{"compound": "hexagonal lutetium orthoaluminate (LuAlO3)", "space_group": "P63/mmc, hexagonal", "method": "PET-OMat-S (machine-learned potential)", "lowest zone-center optical phonon frequency (negative if imaginary) [1/cm]": 80.02}
{"compound": "trigonal ordered InTe0.375Se0.375S0.25", "space_group": "P3m1, trigonal", "system": "under uniaxial strain of -1.2% in the [1-100] direction", "method": "HSE06@PBE", "calculated minimum direct band gap [eV]": 0.695}
{"compound": "rock salt zinc monoxide", "system": "(001) plane strained biaxially by -1.6%", "measured": "unstrained ZnO (P63mc): volume 11.90 Å³/atom (298 K, diffraction)", "method": "rigid-ion Morse (force field)", "average volume per atom [Å3/atom]": 8.9}
{"compound": "monoclinic ordered Ge0.5Sn1.5SiN4", "space_group": "C2, monoclinic", "method": "GGA-PBEsol", "minimum first-shell distance around Sn [Å]": 2.013, "maximum distance from Sn to its first-shell neighbors [Å]": 2.072}